- Ba2TiPoO6 in R-3: r2SCAN formation energy -2.66 eV per atom
- CrCoPt2 in P4/mmm, No. 123: PBE formation energy -0.19 eV per atom
- ScInF6 in Fm-3m: r2SCAN formation energy -3.52 eV per atom
- Na3RhF6 in Fm-3m: r2SCAN+rVV10 formation energy -2.49 eV per atom
- 1T-TaSe2 in P-3m1: vdW-DF3-opt2 formation energy -0.80 eV per atom
- Cs2BiReO6 in R3m, No. 160: r2SCAN formation energy -1.69 eV per atom
- Cs3S4I9 in P2, No. 3: r2SCAN+rVV10 formation energy -0.66 eV per atom
- BiSI in P3m1, No. 156: r2SCAN+D4 formation energy -0.46 eV per atom; vs experiment: BiSI (Pnma): formation enthalpy -116.3 kJ/mol (powder, 298 K, decomposition pressure measurements)
- Ca2CuZn in Pmma: r2SCAN+rVV10 formation energy -0.15 eV per atom
- Ba5Ga in P4/mmm, No. 123: r2SCAN formation energy -0.15 eV per atom
- Tl2IBr in Amm2: r2SCAN+rVV10 formation energy -0.82 eV per atom
- YBi in P63/mmc, No. 194: r2SCAN formation energy -1.10 eV per atom; vs experiment: YBi (NaCl type, Fm-3m): formation enthalpy -44 kcal/mol, or -0.954 eV/atom
- CsInTe2 in I4/mcm, No. 140: r2SCAN+rVV10 formation energy -0.92 eV per atom
- beta1-K2ThF6: r2SCAN formation energy -3.89 eV per atom
- Cs3LiAg2Te3 in Amm2, No. 38: r2SCAN+rVV10 formation energy -0.92 eV per atom
- La3CuSnSe7 in P63, No. 173: r2SCAN formation energy -1.65 eV per atom